IrRh5Ni3 (P31m) by AM05 => net magnetization 0.16 μB/atom
ordered CdS$_{0.4}$Se$_{0.6}$ (R-3m, no. 166) by DFT-r2SCAN => formation energy per atom -0.69 eV atom⁻¹
Ta$_2$Al (P6$_3$/mmc, no. 194) by PET-MAD-S 1.6 (machine-learned potential) (remark: without LO-TO splitting) => top zone-centre optical mode 385 cm⁻¹
MgCd$_3$S$_3$Se (P3m1, no. 156), +2.4% (0001) biaxial strain, out-of-plane dimension fixed by DFT-r2SCAN => energy relative to the unstrained structure 11.38 meV per atom, mean in-plane stress σ$_∥$ (positive = tensile) 2.826 GPa
Sr3Al2O6 (I4/mmm) by DFT (LDA) => volume 12.4 Å3/atom
Mo$_2$NiGa (F-43m, no. 216), same cell size and shape as Fe$_2$NiGa by PET-OMat-S (machine-learned potential) => min. optical phonon freq. at Γ (imag. as negative) 224.9 cm⁻¹
Na$_6$OTe$_2$ (P-3m1, no. 164) by DFT-r2SCAN => low-frequency dielectric constant 11.3
In$_2$SnGeTe$_6$ (P31m, no. 157) by rVV10 => formation energy per atom -0.15 eV atom⁻¹
B$_2$Al$_2$NAsP$_2$ (C2, no. 5) by PET-OMat-S (machine-learned potential) => incompressibility 128 GPa
Ti3Ge (Pm-3m) by DFT (LDA) (remark: doubtful: it includes the strain energy of another functional's geometry) => formation energy per atom -0.45 eV atom⁻¹
Ge$_5$Si (I-4m2, no. 119), +1.6% (001) biaxial strain by GFN1-xTB (tight binding) => volume 24.3 Å3/atom
SnSi$_2$ (Imma, no. 74), -2.25% (001) biaxial strain, out-of-plane dimension fixed by MACE-MPA-0 (machine-learned potential) => energy relative to the unstrained structure 12.16 meV per atom, mean in-plane stress σ$_∥$ (positive = tensile) -3.697 GPa
Sc2TiO5 (Cmcm) by DFT-HSE06 => calculated E$_g$^dir 5.022 eV
KReCl$_6$ (R-3, no. 148) by PET-OMat-S (machine-learned potential) (remark: doubtful: it relaxed to a cell whose proportions differ from the given one's by over 8%) => formation energy per atom -1.17 eV atom⁻¹
BaPt2Zn3 (P6/mmm) by DFT (LDA) => formation energy per atom -0.52 eV atom⁻¹
Mg$_2$NbPd$_3$ (P4/mmm, no. 123) by DFT-PBEsol => volume 15.5 Å3/atom
BaAu2P4 (I4/mmm) by DFT-HSE06 => DOS within ~0.2 eV of E$_F$ 0.216 states/eV per atom, modulus of rigidity (Hill average) 28.62 GPa, Young's modulus (Voigt–Reuss–Hill average) 77.01 GPa, polycrystalline Poisson's ratio ν (Hill average) 0.345
ScInAl$_2$N$_4$ (P2/m, no. 10), P = 6 GPa by DD-r²SCANH => calculated E$_g$^dir 3.310 eV
Sc$_2$AlTl (Fm-3m, no. 225) by MS0 => DOS within ~0.2 eV of E$_F$ 0.622 states/eV per atom, average v$_F$ 3.321 10⁵ m/s
ordered Sc$_{0.5}$Al$_{0.5}$N (I4$_1$/amd, no. 141), P = 4 GPa by DFT-PBEsol => volume 9.7 Å3/atom
Ba$_2$Mg (I4/mmm, no. 139) by DFT-PBEsol => ρ$_{calc}$ 3.568 g/cm³, average nearest-neighbor distance ⟨d$_{NN}$⟩ 3.684 angstrom, unit cell dimension a 4.328 angstrom, unit cell dimension c 14.86 angstrom, mean Mg-site bond distance (CN = 8) 3.684 angstrom
Ca$_2$CuAuO$_4$ (P4/mmm, no. 123) by DFT-r2SCAN (remark: without LO-TO splitting) => top zone-centre optical mode 821 cm⁻¹
wurtz-stannite Cu$_2$CdSiS$_4$ by DFT-r2SCAN => unit cell dimension a 7.611 angstrom, b-axis lattice constant 6.440 angstrom, unit cell dimension c 6.239 angstrom, ρ$_{calc}$ 4.299 g/cm³, average nearest-neighbor distance ⟨d$_{NN}$⟩ 2.230 angstrom, shortest Cu–X distance (X in the first shell) 2.292 angstrom [measured: a = 7.6, b = 6.48, c = 6.25 Å (diffraction, on the paper's own axes), density = 4.27 g/cm³ (orthorhombic, X-ray density)]
Ba$_2$SrZn (P4/mmm, no. 123) by DFT-r2SCAN => ab-plane electron-phonon resistivity at 300 K 51.57 micro-ohm cm, c-axis electron-phonon resistivity at 300 K 50.79 micro-ohm cm, electron-phonon coupling constant λ 0.457, mean free path of electrons at 300 K 5.327 nm